Simulation summary

Si2 Ti1 Zr2(210) in P4/mbm by r²SCAN → surface energy per unit area 2.23 J/m²
Ag2 Ba1 Ge1 S4 in I-42m by HSE06 with spin-orbit coupling → computed E_g 1.64 eV; vs observed: band gap 2.02 eV (powder, UV-Vis-NIR diffuse reflectance)
Bi1 Cs1 Mg1 in P4/nmm by r2SCAN+rVV10 → computed E_g 1.00 eV
YAgF4 in Pnma by r²SCAN → density 5.79 g/cm3, energy relative to competing phases -9 meV/atom, crystal binding energy relative to isolated atoms 5.12 eV per atom
As1 N26 Sb3 in P-1 by r2SCAN+rVV10 → density 2.97 g/cm3, energy relative to competing phases 616 meV/atom, crystal binding energy relative to isolated atoms 3.95 eV per atom
Ti6Ni17Ge4Si3 in I4/mmm by r²SCAN → magnetization M 0.00 μ_B/atom
DyFeSi in P4/nmm, compare: mixture by RPBE (remark: 4f moments left out) → maximum local magnetic moment (RPBE) 0.00 Bohr magnetons
tritin tetraoxide in Pbcn by r2SCAN+rVV10 → rigidity modulus 34 GPa, tensile modulus 80 GPa
Li2 N2 Ti1 in P42/nmc by r²SCAN → B_0 109 GPa
Ga1 S4 Tl5 in Pmmn by an optimally tuned hybrid (PBE-based) → optimally tuned short-range exact-exchange fraction 22.3 %, WF spread Ω for the orbital used to tune the hybrid 5.80 Å²
WPtAg in P4/nmm by PBEsol → density 17.18 g/cm3, energy relative to competing phases 54 meV/atom, DOS at the Fermi level 0.39 per eV per atom
Ac1 N1 O2 Zr1 in Pna21 by r²SCAN → energy relative to competing phases -28 meV/atom
Al5 Gd1 Lu2 O12 in I41/acd by r2SCAN+rVV10 → atomic volume 10.6 Å^3/atom
As8 Bi14 Mo1 S12 Y1 in Cm by r2SCAN+rVV10 → density 7.26 g/cm3, energy relative to competing phases 136 meV/atom, crystal binding energy relative to isolated atoms 3.30 eV per atom
tricopper germanide in I4/mmm by r²SCAN → atomic volume 12.4 Å^3/atom
V2O5·3H2O in P1 by r²SCAN → atomic volume 10.5 Å^3/atom